First-principles data

1. Ti4C3N (Pm-3m): SevenNet-l3i5 (machine-learned potential) (remark: without LO-TO splitting) highest optical phonon frequency at Γ 598 cm^-1
2. trigonal Mg$_{4}$HgZnTe$_{6}$ (P3m1, #156), cell parameters taken from Cd$_{4}$HgZnTe$_{6}$: r2SCAN (remark: without LO-TO splitting) highest optical phonon frequency at Γ 271 cm^-1
3. hexagonal KAgF$_{2}$ (P6$_{3}$/mmc, #194), (11-20) biaxial strain, ε$_{∥}$ = +3%, ε$_{⊥}$ = 0: r2SCAN (remark: without LO-TO splitting) highest optical phonon frequency at Γ 323 cm^-1
4. triclinic ordered In$_{1.25}$Ga$_{0.25}$Al$_{0.5}$O$_{3}$ (P1, #1), biaxially strained by +2% in the (100) plane: r2SCAN (remark: without LO-TO splitting) highest optical phonon frequency at Γ 710 cm^-1
5. monoclinic ordered SrPb$_{2}$Te$_{2.5}$S$_{0.5}$ (C2/m, #12): PBEsol (remark: without LO-TO splitting) highest optical phonon frequency at Γ 196 cm^-1
6. C2HgN2S2 (C2/m), at 2 GPa: r2SCAN+D3(BJ) (remark: without LO-TO splitting) highest optical phonon frequency at Γ 2144 cm^-1; vs measured: C2HgN2S2 (C2/m) at ambient pressure: highest zone-centre phonon = 2112 cm⁻¹ (Raman spectroscopy)
7. tetragonal TiTaNbAl$_{5}$ (P4/mmm, #123): PET-OMat-S (machine-learned potential) (remark: without LO-TO splitting) highest optical phonon frequency at Γ 315 cm^-1
8. Hf2NiAl3 (R-3m): r2SCAN (remark: without LO-TO splitting) highest optical phonon frequency at Γ 494 cm^-1
9. cubic PbZn$_{3}$S$_{4}$ (P-43m, #215): HSE06 (remark: without LO-TO splitting) highest optical phonon frequency at Γ 302 cm^-1
10. Nb4Pt (Fmmm): PET-OMat-S (machine-learned potential) (remark: without LO-TO splitting) highest optical phonon frequency at Γ 205 cm^-1
11. monoclinic ordered BaIn$_{0.5}$Al$_{1.5}$ (Cm, #8): PBEsol (remark: without LO-TO splitting) highest optical phonon frequency at Γ 273 cm^-1
12. trigonal Ca$_{3}$S$_{2}$Se (P-3m1, #164): PET-OMat-S (machine-learned potential) (remark: without LO-TO splitting) highest optical phonon frequency at Γ 297 cm^-1
13. hexagonal dinickel germanide (Ni$_{2}$Ge) (P6$_{3}$/mmc, #194): optPBE-vdW (remark: without LO-TO splitting) highest optical phonon frequency at Γ 277 cm^-1
14. rhombohedral GeSbSe$_{3}$ (R3m, #160), cell parameters taken from GeSbTe$_{3}$: r2SCAN+rVV10 (remark: without LO-TO splitting) highest optical phonon frequency at Γ 198 cm^-1
15. Lu2TeS (R-3m): PBEsol (remark: without LO-TO splitting) highest optical phonon frequency at Γ 324 cm^-1
16. AgCuS (Cmcm): MACE-MPA-0 (machine-learned potential) (remark: without LO-TO splitting) highest optical phonon frequency at Γ 309 cm^-1
17. cubic LiCu$_{3}$ (Pm-3m, #221): rev-vdW-DF2 (remark: without LO-TO splitting) highest optical phonon frequency at Γ 420 cm^-1
18. tetragonal Mg$_{3}$SnS$_{4}$ (P4/mmm, #123): HISS (remark: without LO-TO splitting) highest optical phonon frequency at Γ 329 cm^-1
19. HfAg2Zn (Fm-3m): rVV10 (remark: without LO-TO splitting) highest optical phonon frequency at Γ 146 cm^-1
20. tetragonal Na$_{2}$BaS$_{2}$ (I4/mmm, #139): PET-OMat-S (machine-learned potential) (remark: without LO-TO splitting) highest optical phonon frequency at Γ 245 cm^-1
21. monoclinic Au$_{2}$HgSiS$_{3}$Te (Cm, #8): PBEsol (remark: doubtful: it relaxed to a cell whose proportions differ from the given one's by over 8%; without LO-TO splitting) highest optical phonon frequency at Γ 496 cm^-1
22. orthorhombic ordered Ta$_{0.5}$Nb$_{0.5}$As$_{0.5}$P$_{0.5}$ (Pmm2, #25): r2SCAN (remark: without LO-TO splitting) highest optical phonon frequency at Γ 384 cm^-1
23. cubic Re$_{2}$CoGa (F-43m, #216): SevenNet-l3i5 (machine-learned potential) (remark: without LO-TO splitting) highest optical phonon frequency at Γ 179 cm^-1
24. hexagonal titanium(II) selenide (TiSe) (P6$_{3}$/mmc, #194), uniaxial [0001] strain of -1%: PBEsol+D3(BJ) (remark: without LO-TO splitting) highest optical phonon frequency at Γ 299 cm^-1